LuFCl2 [C2/c]
functional: PBEsol+SOC
remark: doubtful
m_h* (harmonic average over directions): 1.410 m₀

W3VSe4Te4 [Pmm2]
functional: r2SCAN+rVV10
formation energy: -0.39 eV atom⁻¹

rock-salt ScS [Fm-3m], -2.25% uniaxial strain along [001]
functional: DFT-PBEsol
calculated band gap E_g: 0.00 eV
observed: unstrained ScS (Fm-3m): band gap 0 eV (metallic, no gap)

titanium vanadium molybdenum carbide Ti2VMoC4 [R3m]
functional: DFT-PBEsol
cell volume per atom: 9.6 Å³/atom

silver barium fluoride AgBaF3 [Pm-3m]
functional: DFT-PBEsol
cell volume per atom: 18.0 Å³/atom

Hf2Sn intermetallic [P6_3/mmc]
functional: DFT-PBEsol
bulk modulus B: 124 GPa

barium indium telluride BaIn2Te4 [P4/nbm]
functional: DFT-PBEsol
remark: doubtful
total (electronic + ionic) dielectric constant: 13.4

Al2InGa2As5 [Cm], -1.2% biaxial strain in the (010) plane
functional: DFT-PBEsol
cell volume per atom: 23.4 Å³/atom

AgAl3P2Se2 [P-4m2]
functional: DFT-r2SCAN
density: 3.763 g/cm^3
⟨d_NN⟩: 2.418 Å
cell parameter a: 3.901 Å
cell length c: 11.85 Å
Al-site bond length averaged over the 4 nearest neighbours: 2.387 Å

ScTiCu4SiAl [P4/mmm]
functional: DFT-PBEsol
N(E) within ~0.2 eV of E_F: 0.348 states/eV per atom
polycrystalline shear modulus in the Voigt-Reuss-Hill approximation: 51.67 GPa
Young's modulus (Voigt–Reuss–Hill average): 138.1 GPa
C11: 232.0 GPa
C12: 67.45 GPa
C13: 125.5 GPa

Ga2SbS4 [I4/m]
functional: DFT-HSE06
bulk modulus B: 16 GPa

AlB2N2P [I-4m2]
functional: DFT-PBEsol
bulk modulus B: 217 GPa

Al4Sb3As [R-3m], at 1.5 GPa
functional: DFT-HSE06
cell volume per atom: 21.4 Å³/atom

BaAgGa3 intermetallic [I4mm], (001) biaxial strain, ε = +1.6%
functional: DFT-PBEsol
remark: doubtful
strain-induced change in total energy: 2.492 meV per atom

Ge2Si3C3 [P3m1], +4.5% [11-20]/[1-100] shear strain
functional: DFT-PBEsol
lowest optical-branch frequency at the BZ center (negative for an imaginary mode): 41.65 1/cm

rock-salt barium oxide [Fm-3m], (001) biaxial strain, ε = +0.5%
functional: GLLB-SC
calculated E_g (direct): 4.580 eV
observed: unstrained BaO (NaCl type, Fm-3m): smallest direct gap 3.98 eV (single crystal, 2 K, direct gap at X point)

CeNI [P4/nmm]
functional: vdW-DF2
lowest optical-branch frequency at the BZ center (negative for an imaginary mode): 48.36 1/cm

TaMoW6 intermetallic [P4/mmm]
functional: MACE-MPA-0 (machine-learned potential)
formation energy: -0.05 eV atom⁻¹

CoPd7 intermetallic [Fm-3m]
functional: TM
spin polarization near the Fermi level: -54.27 %
largest local magnetic moment (spin contribution): 2.187 μ_B

Sc2Br4ICl [Cm]
functional: HSE06+D3
density: 3.631 g/cm^3
⟨d_NN⟩: 2.622 Å
cell parameter a: 6.764 Å
b-axis lattice constant: 11.73 Å
cell length c: 7.019 Å
conventional unit cell angle β: 110.0 deg

CaInAlS4 [Cmcm]
functional: DFT-PBEsol
lowest optical-branch frequency at the BZ center (negative for an imaginary mode): 12.90 1/cm
one-third of the trace of the high-frequency dielectric tensor: 5.280
directionally averaged long-wavelength refractive index: 2.298

vanadium palladium antimonide VPdSb [F-43m], external pressure of 2.5 GPa
functional: PBEsol+DMFT
highest long-lived on-site d-electron moment in the paramagnetic (PM) phase: 2.554 μ_B
largest instantaneous d-shell moment m_inst: 2.946 μ_B

PbRuTeO6 [P312], (0001) biaxial strain, ε = +1%
functional: DFT-PBEsol
lowest optical-branch frequency at the BZ center (negative for an imaginary mode): 78.70 1/cm

copper palladium arsenide CuPdAs [F-43m]
functional: DFT-PBEsol
cell volume per atom: 15.8 Å³/atom

CdHg4Se2Te3 [R3m]
functional: GAM
cell volume per atom: 36.6 Å³/atom

ScZrRh2 [Fm-3m]
functional: WC
N(E) within ~0.2 eV of E_F: 0.779 states/eV per atom
Fermi-surface average of v_F: 4.260 10⁵ m/s

Ge3Se4O2 [P1]
functional: SevenNet-0 (machine-learned potential)
aggregate shear-wave velocity V_S: 1.703 km/s
Θ_D (elastic): 193.9 K

Ti2PdCu intermetallic [P4/mmm], at the lattice parameters of Sc2PdCu
functional: MACE-MPA-0 (machine-learned potential)
remark: without LO-TO splitting
ω_max(Γ): 185 1/cm

beryllium copper gallium selenide BeCuGaSe3 [Cm]
functional: DFT-PBEsol
cell volume per atom: 19.9 Å³/atom

MgCdZn2Se4 [R3m]
functional: DFT-PBEsol
m_h* (harmonic average over directions): 0.298 m₀
polycrystalline shear modulus in the Voigt-Reuss-Hill approximation: 19.71 GPa
Young's modulus (Voigt–Reuss–Hill average): 52.89 GPa
C11: 83.06 GPa
C12: 43.00 GPa

scandium gallium aluminum nitride ScGaAl2N4 [P2/m]
functional: DFT-PBEsol
cell volume per atom: 9.3 Å³/atom

Ti3NbC2N2 [P4mm], on the lattice of Ti3VC2N2
functional: DFT-PBEsol
remark: doubtful
intrinsic resistivity at 300 K: 15.9 μΩ-cm